Formula  Space group  System  Theory  Remark  Result  measured
Al6 As8 Ga1 In1  Cm  -  SevenNet-l3i5+D3(BJ) (machine-learned potential)  -  cell volume per atom 23.5 Å³/atom  -
Zn3SiGe2C3S3  P31c  -  PBEsol  -  directionally averaged hole effective mass (harmonic mean) 0.499 mₑ; relative energy taking the P31m atomic ordering with 67% unlike-species pairs as zero 2.153 meV per atom  -
Fe3 Ni7 Pd1 Pt1  Pmmm  under +1.8% shear between [010] and [001]  BEEF-vdW  -  mean density of states in a window of roughly ±0.4 eV centred on EF 0.941 states/eV per atom; spin polarization around the Fermi energy -64.27 %; max. atomic spin moment ms 2.985 μB  -
Cd3 Hg1 Se4  Pm  -1.2% (100) biaxial strain  r2SCAN  -  length of lattice vector a 7.181 angstrom; lattice constant b 4.303 angstrom; cell length c 7.441 angstrom; mass density 6.165 g/cm^3; average nearest-neighbor distance 2.648 angstrom; shortest bond length from Se to its first coordination sphere 2.644 angstrom  -
Cu6 Ta1 Ti2  P6/mmm  -  EAM (force field)  -  Voigt–Reuss–Hill shear modulus 46.73 GPa; Hill-averaged Young's modulus 124.1 GPa; C11 203.1 GPa; C12 88.13 GPa; C13 65.19 GPa; C33 237.3 GPa  -
GaBr2  C2/m  -  LDA  -  bulk modulus 24 GPa  -
Se8 V1 W3  P-6m2  +1.6% (10-10) biaxial strain  rev-vdW-DF2  -  cell volume per atom 21.2 Å³/atom  -
As1 Co1 La1  I41md  -  PBEsol  -  mean density of states in a window of roughly ±0.2 eV centred on EF 1.002 states/eV per atom; Voigt–Reuss–Hill shear modulus 40.64 GPa; Hill-averaged Young's modulus 108.8 GPa; C11 158.5 GPa; C12 81.31 GPa; C13 89.50 GPa  -
Ag4 Au5 Sb1  P3m1  at 4 GPa  r2SCAN  -  mean density of states in a window of roughly ±0.2 eV centred on EF 0.247 states/eV per atom  -
Au2 Bi2 In1  P21/m  (100) biaxial strain, ε∥ = +1.6%, ε⊥ = 0  SevenNet-0 (machine-learned potential)  doubtful: it relaxed to a cell whose proportions differ from the given one's by over 8%  E(ε) − E(0) 4.010 meV per atom; average in-plane stress (tensile positive) 1.382 GPa  -
TaCr2MnO8  Cm  -  N12  doubtful: it includes the strain energy of another functional's geometry  ΔHf -2.00 eV atom⁻¹  -
HfTaGaC  P-3m1  -  LDA  -  calculated energy band gap 0.00 eV  -
Ca2 Ir1 Sm1  Cmcm  -  HSE06  -  magnetic moment 1.56 μ_B/atom  -
Co2 Ni1 Sn1  P4/mmm  in the Pd2NiSn lattice  optB86b-vdW  -  mean density of states in a window of roughly ±0.2 eV centred on EF 1.755 states/eV per atom; average electron speed at the Fermi level 1.309 10⁵ m/s; spin polarization around the Fermi energy -76.17 %; max. atomic spin moment ms 1.185 μB  -
Ba2 O6 W1 Zn1  Fm-3m  -  PBE0@PBE  -  calculated smallest valence-to-conduction band gap at the same k-point 5.581 eV  -
Ag1 Au1 F6  P312  -  SevenNet-0 (machine-learned potential)  -  Voigt–Reuss–Hill shear modulus 7.36 GPa; Hill-averaged Young's modulus 20.31 GPa; C11 32.35 GPa; C12 20.99 GPa; C13 26.60 GPa; C33 53.23 GPa  -
Ni1 Pt1 Ru1 Si3  Pm  -  r2SCAN  -  cell volume per atom 13.0 Å³/atom  -
RbPbRhF6  F-43m  at 2 GPa  WC  -  calculated smallest valence-to-conduction band gap at the same k-point 1.764 eV  -
Rb1 Sn1 Te2  I4/mcm  -  SevenNet-l3i5 (machine-learned potential)  -  ΔHf -0.58 eV atom⁻¹  -
Li7 Pt1  Fm-3m  -  r2SCAN  -  mass density 3.270 g/cm^3; average nearest-neighbor distance 2.797 angstrom; length of lattice vector a 7.910 angstrom; mean Li-site bond distance (CN = 12) 2.797 angstrom  -
Pb4Ga4GeS12  P-421c  +3.6% biaxial strain in the (001) plane, other dimensions held  GW (G0W0@PBE)  -  calculated energy band gap 3.16 eV  unstrained Pb4Ga4GeS12 (P-421c): band gap 2.35 eV (optical spectrum)
Sr6MoW3O18  R3  -  PBEsol  doubtful  directionally averaged hole effective mass (harmonic mean) 5.434 mₑ  -
Al3 Nb2 Ni1  P63/mmc  +2.4% (10-10) biaxial strain  r2SCAN  -  cell length c 7.974 angstrom; mass density 5.896 g/cm^3; average nearest-neighbor distance 2.617 angstrom; shortest bond length from Ni to its first coordination sphere 2.475 angstrom; largest Ni–ligand distance in the first coordination shell 2.499 angstrom; out-of-plane strain normal to (10-10) -1.215 %  -
Nb2Re2S7Te  Pm  +0.5% uniaxial strain along [010]  HLE17  -  directionally averaged hole effective mass (harmonic mean) 1.554 mₑ  -
Mg1 Pt3 Si1 Zn1  R3m  -  r2SCAN  -  calculated energy band gap 0.00 eV  -
Ag1 Al4 Co3  P4/mmm  at 6 GPa  r2SCAN  -  mean density of states in a window of roughly ±0.2 eV centred on EF 0.438 states/eV per atom  -
As4N6O  Pnnm  -  r2SCAN  -  ΔHf 0.46 eV atom⁻¹  -
Ge6 Ta1 Zr2  C222  -  r2SCAN  -  mean density of states in a window of roughly ±0.2 eV centred on EF 0.289 states/eV per atom  -
Cu2 Mn1 Pt2  R-3m  -  PBEsol  not the ground state  mean density of states in a window of roughly ±0.2 eV centred on EF 0.776 states/eV per atom; spin polarization around the Fermi energy -26.42 %; Voigt–Reuss–Hill shear modulus 75.36 GPa; Hill-averaged Young's modulus 199.3 GPa; C11 316.3 GPa; C12 110.3 GPa  -
TaCoNiGa  F-43m  -  MS2  doubtful: a missing or small moment may come from starting with too little spin, or none  mean density of states in a window of roughly ±0.2 eV centred on EF 0.966 states/eV per atom; average electron speed at the Fermi level 2.152 10⁵ m/s  -
A15 Nb3Sn  -  -3% (110) biaxial strain  HSE06  -  cell volume per atom 18.0 Å³/atom  unstrained Nb3Sn (Pm-3n): volume 18.33 Å³/atom (diffraction)
Cr1 Hf2 N4 Ti1  Cmmm  -  PBEsol  -  cell volume per atom 10.3 Å³/atom  -